DFT results

r2SCAN+D3(BJ)-ATM predicts that Ac$_2$AsH$_2$Br [P$\bar{3}$m1] has a mean electronic relative permittivity of 6.763 and a long-wavelength refractive index (mean over directions) of 2.601.
r2SCAN meta-GGA gives LiO$_8$ [Cm] (shear strain of +4.5% between the [010] and [100] directions) (remark: doubtful: the cells may differ in a second way, such as a distortion that only some of them made, so their differences needn't come from the stated change) a lowest optical phonon at the zone centre (negative if imaginary) of 50.06 cm⁻¹.
DFT (PBEsol) gives In5AlSb6 [P-4m2] a formation energy of -0.1 eV/atom.
WC gives Zr3B4 [Immm] (on the lattice of Ti3B4) a density of states within about 0.2 eV of the Fermi level of 0.399 states/eV per atom.
r2SCAN meta-GGA gives In$_4$Ge$_2$TeS [I$\bar{4}$] a volume of 30 Å³/atom.
PET-MAD-S 1.6 (machine-learned potential) gives 9R perovskite barium metasilicate (-4.5% axial strain in the [1$\bar{1}$00] direction) a volume of 12 Å³/atom.
optB88-vdW predicts that TaVMo2 [C2/m] has a density of states within about 0.2 eV of the Fermi level of 0.836 states/eV per atom and a mean Fermi velocity of 5.383 10⁵ m/s.
DFT (PBEsol) predicts that MnCo$_2$Sn [Fm$\bar{3}$m] (shear strain of +1.12% between the [110] and [001] directions) has a net magnetic moment of 1.3 μB/atom. In the lab, unstrained MnCo2Sn (Fm-3m) shows a saturation moment per atom of 1.235 μB (powder, 5 K, SQUID).
PBEsol+DMFT gives MgFeNi2C [P4/mmm] (-0.5% uniaxial strain along [100]) a calculated band gap of 0.0 eV.
r2SCAN meta-GGA gives Zn4Si3GeN8 [P1] (remark: without LO-TO splitting) a highest zone-center phonon frequency of 919 cm-1.
PET-OMat-S (machine-learned potential) gives Na$_4$Au$_2$PBi [Amm2] a formation energy of -0.4 eV/atom.
HSE06 hybrid DFT predicts that FeRhF6 [R-3] has a formation energy of -2.2 eV/atom.